Simulation summary

1. Cu2CoLa6Ba3 (space group P-31m, #162), 67% unlike-species pairs, P-31m ordering: MACE-MPA-0 (machine-learned potential) average volume per atom 39.2 A^3/atom
2. PbS3 (space group P2_1/m, #11), at 1.5 GPa: rev-vdW-DF2 average volume per atom 23.7 A^3/atom
3. CsRbNa2SeS (space group Pmm2): HSE average volume per atom 31.0 A^3/atom
4. Na2CsAs (space group Pmmn, #59): r²SCAN average volume per atom 33.9 A^3/atom
5. Rh5Hf (space group Cmmm, #65), at 6 GPa: GGA-PBEsol average volume per atom 14.0 A^3/atom
6. SnPbO2Br2 (space group P4mm, #99): r²SCAN+rVV10 average volume per atom 20.4 A^3/atom
7. RuSrO3 (space group Imma, #74), (010)-plane biaxial strain: -1%: r²SCAN average volume per atom 12.0 A^3/atom [expt.: unstrained RuSrO3 (Pnma): volume = 12.08 Å³/atom (diffraction)]
8. MgSnPbTe3 (space group Imm2, #44), (100)-plane biaxial strain: +3%: GGA-PBEsol average volume per atom 31.5 A^3/atom
9. Nb2GaC MAX phase (space group P63/mmc), +0.5% uniaxial strain along [0001]: HISS+SOC average volume per atom 14.2 A^3/atom
10. PtCo2V3 (space group P4/mmm, #123): GGA-PBEsol average volume per atom 12.1 A^3/atom
11. ordered HgS0.25Se0.5Te0.25 (space group R3m, #160): GGA-PBEsol average volume per atom 29.4 A^3/atom
12. 1T-NbSe2 (space group P-3m1, #164), +2.4% [11-20] uniaxial strain: rVV10 average volume per atom 22.9 A^3/atom [expt.: unstrained NbSe2 (P-6m2): volume = 22.24 Å³/atom (diffraction)]
13. GaCdAg6 (space group P4/mmm, #123): r²SCAN average volume per atom 17.4 A^3/atom
14. W2Mo2CrC5 (space group Amm2), -3% biaxial strain in the (001) plane: GGA-PBEsol average volume per atom 9.4 A^3/atom
15. calcite-type FeBO3, +2% [0001] uniaxial strain: SevenNet-0 (machine-learned potential) average volume per atom 9.4 A^3/atom [expt.: unstrained FeBO3 (R-3c): volume = 8.95 Å³/atom (diffraction)]
16. Sn3TiS4Se4 (space group Pm, #6), -1.5% [010] uniaxial strain: r²SCAN+rVV10 average volume per atom 24.0 A^3/atom